DFT results

Within r²SCAN, hexagonal InPtTm (P-62m) (remark: metallic, and in good metals electrons carry most of the heat) is found to have an electronic part of the thermal conductivity at 300 K derived from the electrical resistivity via the W–F law of 19 W m-1 K-1, a Pugh ratio (K/G) of 3.08, a longitudinal sound velocity vL of 3.63 km/s, a transverse speed of sound of 1.73 km/s, a mean sound velocity vm of 1.94 km/s, a Debye temperature of 210 K and an amorphous limit of the lattice thermal conductivity of 0.52 W m-1 K-1.

orthorhombic Pd5Ca4P5 (Cmcm) was studied in r²SCAN (remark: metallic, and in good metals electrons carry most of the heat), where its carrier thermal conductivity LσT at 300 K calculated with PBEsol equals 15 W m-1 K-1, its Pugh ratio (K/G) equals 2.38, its longitudinal sound velocity vL equals 5.37 km/s, its transverse speed of sound equals 2.78 km/s, its mean sound velocity vm equals 3.12 km/s, its Debye temperature equals 350 K and its amorphous limit of the lattice thermal conductivity equals 0.87 W m-1 K-1.

Within r²SCAN, YPdAl (Pnma) (remark: metallic, and in good metals electrons carry most of the heat) is found to have an electronic part of the thermal conductivity at 300 K derived from the electrical resistivity via the W–F law of 21 W m-1 K-1, a Pugh ratio (K/G) of 3.20, a longitudinal sound velocity vL of 4.85 km/s, a transverse speed of sound of 2.28 km/s, a mean sound velocity vm of 2.56 km/s, a Debye temperature of 282 K and an amorphous limit of the lattice thermal conductivity of 0.71 W m-1 K-1.

Within r²SCAN, tetragonal TaYGe (P4/nmm) (remark: metallic, and in good metals electrons carry most of the heat) is found to have an electronic part of the thermal conductivity at 300 K derived from the electrical resistivity via the W–F law of 11 W m-1 K-1, a Pugh ratio (K/G) of 1.80, a longitudinal sound velocity vL of 4.66 km/s, a transverse speed of sound of 2.63 km/s, a mean sound velocity vm of 2.93 km/s, a Debye temperature of 315 K and an amorphous limit of the lattice thermal conductivity of 0.72 W m-1 K-1.

BaSrPdGa (R3m) was studied in r2SCAN+rVV10 (remark: metallic, and in good metals electrons carry most of the heat), where its charge-carrier thermal conductivity LσT at 300 K calculated with r²SCAN equals 8.7 W m-1 K-1, its Pugh ratio (K/G) equals 5.04, its longitudinal sound velocity vL equals 2.32 km/s, its transverse speed of sound equals 0.92 km/s, its mean sound velocity vm equals 1.04 km/s, its Debye temperature equals 94 K and its amorphous limit of the lattice thermal conductivity equals 0.21 W m-1 K-1.

Within r²SCAN, tetragonal Cu3Pt (I4/mmm) (remark: metallic, and in good metals electrons carry most of the heat) is found to have an electronic part of the thermal conductivity at 300 K derived from the electrical resistivity via the W–F law of 260 W m-1 K-1, a Pugh ratio (K/G) of 3.33, a longitudinal sound velocity vL of 4.55 km/s, a transverse speed of sound of 2.11 km/s, a mean sound velocity vm of 2.38 km/s, a Debye temperature of 304 K and an amorphous limit of the lattice thermal conductivity of 0.90 W m-1 K-1.

trigonal Zn2PdY3 (P-3m1) was studied in r²SCAN (remark: metallic, and in good metals electrons carry most of the heat), where its electronic part of the thermal conductivity at 300 K derived from the electrical resistivity via the W–F law equals 21 W m-1 K-1, its Pugh ratio (K/G) equals 2.05, its longitudinal sound velocity vL equals 4.43 km/s, its transverse speed of sound equals 2.41 km/s, its mean sound velocity vm equals 2.69 km/s, its Debye temperature equals 285 K and its amorphous limit of the lattice thermal conductivity equals 0.65 W m-1 K-1.

Within r²SCAN, cubic AuAgZrMg (F-43m) (remark: metallic, and in good metals electrons carry most of the heat) is found to have an electronic part of the thermal conductivity at 300 K derived from the electrical resistivity via the W–F law of 28 W m-1 K-1, a Pugh ratio (K/G) of 2.99, a longitudinal sound velocity vL of 4.22 km/s, a transverse speed of sound of 2.03 km/s, a mean sound velocity vm of 2.28 km/s, a Debye temperature of 256 K and an amorphous limit of the lattice thermal conductivity of 0.65 W m-1 K-1.

Within r²SCAN, hexagonal Zn3Cu2Y (P6/mmm) (remark: metallic, and in good metals electrons carry most of the heat) is found to have an electronic part of the thermal conductivity at 300 K derived from the electrical resistivity via the W–F law of 51 W m-1 K-1, a Pugh ratio (K/G) of 2.03, a longitudinal sound velocity vL of 4.88 km/s, a transverse speed of sound of 2.66 km/s, a mean sound velocity vm of 2.97 km/s, a Debye temperature of 354 K and an amorphous limit of the lattice thermal conductivity of 0.91 W m-1 K-1.

Within r²SCAN, Pd2CuIn (I4/mmm) (remark: metallic, and in good metals electrons carry most of the heat) is found to have an electronic part of the thermal conductivity at 300 K derived from the electrical resistivity via the W–F law of 200 W m-1 K-1, a Pugh ratio (K/G) of 2.99, a longitudinal sound velocity vL of 4.57 km/s, a transverse speed of sound of 2.20 km/s, a mean sound velocity vm of 2.47 km/s, a Debye temperature of 297 K and an amorphous limit of the lattice thermal conductivity of 0.81 W m-1 K-1.

hexagonal Sn5Ba (P6/mmm) was studied in r²SCAN (remark: metallic, and in good metals electrons carry most of the heat), where its electronic thermal conductivity at 300 K from the Wiedemann–Franz law (PBEsol+SOC) equals 28 W m-1 K-1, its Pugh ratio (K/G) equals 2.75, its longitudinal sound velocity vL equals 2.95 km/s, its transverse speed of sound equals 1.46 km/s, its mean sound velocity vm equals 1.64 km/s, its Debye temperature equals 156 K and its amorphous limit of the lattice thermal conductivity equals 0.34 W m-1 K-1. Measurements on it find a Debye temperature of 182.5 K (hexagonal, AlB2-derived variant, single crystal, calorimetric, relaxation heat capacity).

VWMo6 (P4/mmm) was studied in r²SCAN (remark: metallic, and in good metals electrons carry most of the heat), where its electronic part of the thermal conductivity at 300 K derived from the electrical resistivity via the W–F law equals 110 W m-1 K-1, its Pugh ratio (K/G) equals 2.16, its longitudinal sound velocity vL equals 6.31 km/s, its transverse speed of sound equals 3.38 km/s, its mean sound velocity vm equals 3.77 km/s, its Debye temperature equals 452 K and its amorphous limit of the lattice thermal conductivity equals 1.2 W m-1 K-1.

cubic AlPdLi2 (F-43m) was studied in r²SCAN (remark: metallic, and in good metals electrons carry most of the heat), where its electronic part of the thermal conductivity at 300 K derived from the electrical resistivity via the W–F law equals 97 W m-1 K-1, its Pugh ratio (K/G) equals 2.25, its longitudinal sound velocity vL equals 5.16 km/s, its transverse speed of sound equals 2.72 km/s, its mean sound velocity vm equals 3.04 km/s, its Debye temperature equals 377 K and its amorphous limit of the lattice thermal conductivity equals 1.0 W m-1 K-1.

Within r²SCAN, ZrW2 (Fd-3m) (remark: metallic, and in good metals electrons carry most of the heat) is found to have an electronic part of the thermal conductivity at 300 K derived from the electrical resistivity via the W–F law of 64 W m-1 K-1, a Pugh ratio (K/G) of 2.39, a longitudinal sound velocity vL of 5.02 km/s, a transverse speed of sound of 2.60 km/s, a mean sound velocity vm of 2.91 km/s, a Debye temperature of 328 K and an amorphous limit of the lattice thermal conductivity of 0.81 W m-1 K-1.

Pd4S (P-421c) was studied in r²SCAN (remark: metallic, and in good metals electrons carry most of the heat), where its electronic part of the thermal conductivity at 300 K derived from the electrical resistivity via the W–F law equals 13 W m-1 K-1, its Pugh ratio (K/G) equals 4.00, its longitudinal sound velocity vL equals 4.53 km/s, its transverse speed of sound equals 1.96 km/s, its mean sound velocity vm equals 2.21 km/s, its Debye temperature equals 268 K and its amorphous limit of the lattice thermal conductivity equals 0.78 W m-1 K-1.

Within r²SCAN, orthorhombic AlZr3O (Cmcm) (remark: metallic, and in good metals electrons carry most of the heat) is found to have an electronic part of the thermal conductivity at 300 K derived from the electrical resistivity via the W–F law of 19 W m-1 K-1, a Pugh ratio (K/G) of 1.81, a longitudinal sound velocity vL of 6.46 km/s, a transverse speed of sound of 3.65 km/s, a mean sound velocity vm of 4.06 km/s, a Debye temperature of 467 K and an amorphous limit of the lattice thermal conductivity of 1.1 W m-1 K-1.

Within r²SCAN, orthorhombic Mo4N3 (Imm2) (remark: metallic, and in good metals electrons carry most of the heat) is found to have an electronic part of the thermal conductivity at 300 K derived from the electrical resistivity via the W–F law of 15 W m-1 K-1, a Pugh ratio (K/G) of 1.92, a longitudinal sound velocity vL of 8.04 km/s, a transverse speed of sound of 4.46 km/s, a mean sound velocity vm of 4.96 km/s, a Debye temperature of 668 K and an amorphous limit of the lattice thermal conductivity of 1.9 W m-1 K-1.

anti-CdI2-type Ti2O (P-3m1) was studied in r²SCAN (remark: metallic, and in good metals electrons carry most of the heat), where its electronic part of the thermal conductivity at 300 K derived from the electrical resistivity via the W–F law equals 38 W m-1 K-1, its Pugh ratio (K/G) equals 1.64, its longitudinal sound velocity vL equals 8.38 km/s, its transverse speed of sound equals 4.86 km/s, its mean sound velocity vm equals 5.39 km/s, its Debye temperature equals 699 K and its amorphous limit of the lattice thermal conductivity equals 1.9 W m-1 K-1.

Within r²SCAN, monoclinic ZnCoLa3 (C2/m) (remark: metallic, and in good metals electrons carry most of the heat) is found to have a carrier thermal conductivity LσT at 300 K calculated with PBEsol of 5.4 W m-1 K-1, a Pugh ratio (K/G) of 2.63, a longitudinal sound velocity vL of 2.97 km/s, a transverse speed of sound of 1.49 km/s, a mean sound velocity vm of 1.68 km/s, a Debye temperature of 167 K and an amorphous limit of the lattice thermal conductivity of 0.37 W m-1 K-1.

rhombohedral ZrCaAs2 (R-3m) was studied in r²SCAN (remark: metallic, and in good metals electrons carry most of the heat), where its carrier thermal conductivity LσT at 300 K calculated with PBEsol equals 25 W m-1 K-1, its Pugh ratio (K/G) equals 1.49, its longitudinal sound velocity vL equals 5.37 km/s, its transverse speed of sound equals 3.20 km/s, its mean sound velocity vm equals 3.54 km/s, its Debye temperature equals 370 K and its amorphous limit of the lattice thermal conductivity equals 0.81 W m-1 K-1.

monoclinic AlAg3La2 (Cm) was studied in r²SCAN (remark: metallic, and in good metals electrons carry most of the heat), where its electronic part of the thermal conductivity at 300 K derived from the electrical resistivity via the W–F law equals 9.8 W m-1 K-1, its Pugh ratio (K/G) equals 3.33, its longitudinal sound velocity vL equals 3.50 km/s, its transverse speed of sound equals 1.62 km/s, its mean sound velocity vm equals 1.83 km/s, its Debye temperature equals 188 K and its amorphous limit of the lattice thermal conductivity equals 0.45 W m-1 K-1.

Within r²SCAN, MoRu3 (Pmm2) (remark: metallic, and in good metals electrons carry most of the heat) is found to have an electronic part of the thermal conductivity at 300 K derived from the electrical resistivity via the W–F law of 44 W m-1 K-1, a Pugh ratio (K/G) of 1.85, a longitudinal sound velocity vL of 6.79 km/s, a transverse speed of sound of 3.80 km/s, a mean sound velocity vm of 4.23 km/s, a Debye temperature of 523 K and an amorphous limit of the lattice thermal conductivity of 1.4 W m-1 K-1.

Within r²SCAN, PrNiGe2 (Cmcm) (remark: metallic, and in good metals electrons carry most of the heat) is found to have an electronic part of the thermal conductivity at 300 K derived from the electrical resistivity via the W–F law of 31 W m-1 K-1, a Pugh ratio (K/G) of 1.89, a longitudinal sound velocity vL of 4.84 km/s, a transverse speed of sound of 2.70 km/s, a mean sound velocity vm of 3.00 km/s, a Debye temperature of 336 K and an amorphous limit of the lattice thermal conductivity of 0.80 W m-1 K-1.

HfIr7 (Fm-3m) was studied in r²SCAN (remark: metallic, and in good metals electrons carry most of the heat), where its electronic part of the thermal conductivity at 300 K derived from the electrical resistivity via the W–F law equals 79 W m-1 K-1, its Pugh ratio (K/G) equals 1.61, its longitudinal sound velocity vL equals 5.35 km/s, its transverse speed of sound equals 3.12 km/s, its mean sound velocity vm equals 3.46 km/s, its Debye temperature equals 420 K and its amorphous limit of the lattice thermal conductivity equals 1.1 W m-1 K-1.

Within r²SCAN, cubic ordered Zr3In0.5Ga0.5 (Pm-3) (remark: metallic, and in good metals electrons carry most of the heat) is found to have an electronic part of the thermal conductivity at 300 K derived from the electrical resistivity via the W–F law of 12 W m-1 K-1, a Pugh ratio (K/G) of 1.89, a longitudinal sound velocity vL of 4.99 km/s, a transverse speed of sound of 2.78 km/s, a mean sound velocity vm of 3.10 km/s, a Debye temperature of 331 K and an amorphous limit of the lattice thermal conductivity of 0.76 W m-1 K-1.

orthorhombic ordered TiGa0.75Al0.25 (Pmmm) was studied in r²SCAN (remark: metallic, and in good metals electrons carry most of the heat), where its electronic part of the thermal conductivity at 300 K derived from the electrical resistivity via the W–F law equals 45 W m-1 K-1, its Pugh ratio (K/G) equals 1.57, its longitudinal sound velocity vL equals 6.41 km/s, its transverse speed of sound equals 3.77 km/s, its mean sound velocity vm equals 4.17 km/s, its Debye temperature equals 498 K and its amorphous limit of the lattice thermal conductivity equals 1.2 W m-1 K-1.

Within r²SCAN, tetragonal LaCaS2 (P4/mmm) (remark: metallic, and in good metals electrons carry most of the heat) is found to have an electronic part of the thermal conductivity at 300 K derived from the electrical resistivity via the W–F law of 48 W m-1 K-1, a Pugh ratio (K/G) of 1.67, a longitudinal sound velocity vL of 5.65 km/s, a transverse speed of sound of 3.26 km/s, a mean sound velocity vm of 3.62 km/s, a Debye temperature of 371 K and an amorphous limit of the lattice thermal conductivity of 0.80 W m-1 K-1.

Within r²SCAN, tetragonal CuPd3Sr2Ge4 (P-4m2) (remark: metallic, and in good metals electrons carry most of the heat) is found to have an electronic part of the thermal conductivity at 300 K derived from the electrical resistivity via the W–F law of 21 W m-1 K-1, a Pugh ratio (K/G) of 2.34, a longitudinal sound velocity vL of 4.26 km/s, a transverse speed of sound of 2.22 km/s, a mean sound velocity vm of 2.49 km/s, a Debye temperature of 275 K and an amorphous limit of the lattice thermal conductivity of 0.67 W m-1 K-1.

tetragonal Al3Ga4ZnBa2 (P-4m2) was studied in r²SCAN (remark: metallic, and in good metals electrons carry most of the heat), where its electronic part of the thermal conductivity at 300 K derived from the electrical resistivity via the W–F law equals 25 W m-1 K-1, its Pugh ratio (K/G) equals 1.59, its longitudinal sound velocity vL equals 4.40 km/s, its transverse speed of sound equals 2.57 km/s, its mean sound velocity vm equals 2.85 km/s, its Debye temperature equals 301 K and its amorphous limit of the lattice thermal conductivity equals 0.67 W m-1 K-1.

C14 Mg2Y (P63/mmc) was studied in r²SCAN (remark: metallic, and in good metals electrons carry most of the heat), where its electronic part of the thermal conductivity at 300 K derived from the electrical resistivity via the W–F law equals 18 W m-1 K-1, its Pugh ratio (K/G) equals 1.64, its longitudinal sound velocity vL equals 5.27 km/s, its transverse speed of sound equals 3.06 km/s, its mean sound velocity vm equals 3.39 km/s, its Debye temperature equals 341 K and its amorphous limit of the lattice thermal conductivity equals 0.72 W m-1 K-1.

Within r²SCAN, Y2RuSi (Amm2) (remark: metallic, and in good metals electrons carry most of the heat) is found to have an electronic part of the thermal conductivity at 300 K derived from the electrical resistivity via the W–F law of 15 W m-1 K-1, a Pugh ratio (K/G) of 2.65, a longitudinal sound velocity vL of 4.78 km/s, a transverse speed of sound of 2.40 km/s, a mean sound velocity vm of 2.69 km/s, a Debye temperature of 286 K and an amorphous limit of the lattice thermal conductivity of 0.68 W m-1 K-1.